hexagonal Y₇As₃ (space group P6₃mc)
functional: PBE
max. atomic moment: 0.05 Bohr magnetons
magnetic polarization J: 0.02 T
absolute DOS spin polarization at E_F: 11 %

monoclinic Fe₂CuNa₃O₆ (space group C2/m)
functional: r2SCAN+U
max. atomic moment: 4.02 Bohr magnetons
magnetic polarization J: 0.00 T
energy gain of the FM state over the most stable alternative spin configuration: -2 meV per magnetic atom

hexagonal VTiP (space group P6̄2m)
functional: r2SCAN
max. atomic moment: 1.15 Bohr magnetons
magnetic polarization J: 0.35 T
absolute DOS spin polarization at E_F: 9 %
energy gain of the FM state over the most stable alternative spin configuration: 48 meV per magnetic atom

monoclinic vanadyl molybdate (VMoO₅) (space group Cc)
functional: r2SCAN
max. atomic moment: 0.64 Bohr magnetons
magnetic polarization J: 0.00 T
energy gain of the FM state over the most stable alternative spin configuration: -7 meV per magnetic atom
experimental value: VMoO5 (P4/n): ordered moment 0.41 μB (for V, 2 K, neutron powder diffraction)

orthorhombic FeOCl·2H₂O (space group Pmmn)
functional: r2SCAN+U+rVV10
max. atomic moment: 3.72 Bohr magnetons
magnetic polarization J: 0.00 T
energy gain of the FM state over the most stable alternative spin configuration: -199 meV per magnetic atom

monoclinic copper diselenite (CuSe₂O₅) (space group C2/c)
functional: r2SCAN+rVV10
max. atomic moment: 0.66 Bohr magnetons
magnetic polarization J: 0.00 T
energy gain of the FM state over the most stable alternative spin configuration: -42 meV per magnetic atom
experimental value: ordered moment 0.52 μB (for Cu, at 6 K, by neutron diffraction, on a single crystal)

trigonal Be₄VTi (space group P3̄m1)
functional: r2SCAN
max. atomic moment: 0.92 Bohr magnetons
magnetic polarization J: 0.00 T
absolute DOS spin polarization at E_F: 0.0 %
energy gain of the FM state over the most stable alternative spin configuration: -6 meV per magnetic atom

cubic WTlCs₂Br₆ (space group Fm3̄m)
functional: r2SCAN+rVV10
max. atomic moment: 1.93 Bohr magnetons
magnetic polarization J: 0.00 T
energy gain of the FM state over the most stable alternative spin configuration: -4.9 meV per magnetic atom